Calculated properties

Ti2SrCaO6 (Amm2, no. 38), -3% biaxial strain in the (001) plane, other dimensions held by r2SCAN => theoretical E_g (direct) 2.884 eV
In3Sc2Y3N8 (Pm, no. 6), +3% uniaxial strain along [010], other dimensions held by HSEsol => theoretical E_g (direct) 2.134 eV
SiC (P3m1, no. 156) by WC => theoretical E_g (direct) 2.780 eV; vs experimental value: SiC (3C, F-43m): smallest direct gap 6.0 eV (298 K)
GaF3 (R-3c, no. 167) by HSE06@PBE => theoretical E_g (direct) 7.452 eV; vs experimental value: band gap 9.6 eV (rhombohedral)
wurtzite InP (P63mc, no. 186) by HSE06 => theoretical E_g (direct) 1.303 eV; vs experimental value: InP (P63mc): band gap 1.42 eV (nanostructure, 300 K, photoluminescence)
Si3H (P-3m1, no. 164) by GW (G₀W₀@PBEsol) => theoretical E_g (direct) 2.041 eV
gamma-VLi3O4 by HSE06 => theoretical E_g (direct) 5.599 eV; vs experimental value: VLi3O4 (Pmn21): optical gap 3.87 eV (single crystal, UV-visible transmission edge)
B6P5N (Cm, no. 8) by r²SCAN+rVV10 => theoretical E_g (direct) 2.063 eV
TiGe (F-43m, no. 216) by HSE06+SOC => theoretical E_g (direct) 0.679 eV
ordered W0.5Mo0.5S2 (R3m, no. 160), +2% uniaxial strain along [11-20] by PBE+D3(BJ) => theoretical E_g (direct) 1.470 eV; vs experimental value: unstrained W0.5Mo0.5S2 (alloy, 2H, P63/mmc): smallest direct gap 1.94 eV (80 K, reflectance spectroscopy)
Hf3SiO8 (C2/m, no. 12) by GW (G₀W₀@PBE) => theoretical E_g (direct) 4.388 eV
Pb2BiTaO6 (R-3) by r²SCAN+rVV10 => theoretical E_g (direct) 2.249 eV
SbNbC2, two-dimensional structure by LDA+U => theoretical E_g (direct) 1.593 eV
MgCdSn2O6 (R3), at 2.5 GPa by HSE06@PBE => theoretical E_g (direct) 3.523 eV
Mg6S4TeSe (P3), -2.4% biaxial strain in the (0001) plane by LDA => theoretical E_g (direct) 2.320 eV
zinc-blende GeC (F-43m, no. 216), -2.25% biaxial strain in the (110) plane, other dimensions held by GW (G₀W₀@PBEsol) => theoretical E_g (direct) 4.756 eV
SnNa4O3 (Cc, no. 9) by LDA => theoretical E_g (direct) 1.996 eV
AlIn5P4As2 (P3m1, no. 156), -3% biaxial strain in the (0001) plane by HSE06@PBE => theoretical E_g (direct) 1.065 eV
cubic BN, -2.4% biaxial strain in the (001) plane by GW (G₀W₀@PBE) => theoretical E_g (direct) 11.00 eV; vs experimental value: BN (hexagonal (layered), P63/mmc): smallest direct gap 6.42 eV (film, 300 K, photocurrent excitation spectroscopy)
orthorhombic SnZnN2 (Pna21, no. 33) by GLLB-SC => theoretical E_g (direct) 0.733 eV
TaLi2SbO6 (R3, no. 146) by HSE06@PBE => theoretical E_g (direct) 5.124 eV
ordered Cd0.8Hg0.2S (Imm2, no. 44), +2% biaxial strain in the (001) plane by HSE06+D3(BJ) => theoretical E_g (direct) 1.665 eV
Ag2MgSiSe4 (I-4, no. 82) by HSE06@PBE => theoretical E_g (direct) 2.136 eV
anatase TiO2 (I41/amd) by PBE+U => theoretical E_g (direct) 2.836 eV; vs experimental value: smallest direct gap 3.98 eV (anatase, experiment quoted from earlier work)
λ-Ta2O5, at 10 GPa by GLLB-SC => theoretical E_g (direct) 4.616 eV; vs experimental value: Ta2O5 (Amm2) at ambient pressure: band gap 4.0 eV (powder, diffuse reflectance)
GaAl4InN6 (P3m1, no. 156), +3% biaxial strain in the (10-10) plane by LDA => theoretical E_g (direct) 1.144 eV
defect chalcopyrite Al2CdS4, at 4 GPa by HSE06@PBE => theoretical E_g (direct) 4.213 eV; vs experimental value: Al2CdS4 (tetragonal, I-4) at ambient pressure: band gap 4.2 eV (approximate)
Ge4S2SeTe (Cm), +3% uniaxial strain along [001], other dimensions held by PBEsol => theoretical E_g (direct) 0.279 eV
ZrPCl (P3m1), +1.6% biaxial strain in the (0001) plane by HSE06@PBE => theoretical E_g (direct) 2.804 eV
WMo3Se8 (Pmm2), +2.25% uniaxial strain along [100] by HSE06@PBE => theoretical E_g (direct) 1.580 eV
ordered Ge0.375Si0.625 (Amm2, no. 38), -1% biaxial strain in the (100) plane by PBE => theoretical E_g (direct) 0.566 eV
AlAuCl4 (C2/m, no. 12), at 4 GPa by PBE+D3(BJ) => theoretical E_g (direct) 1.814 eV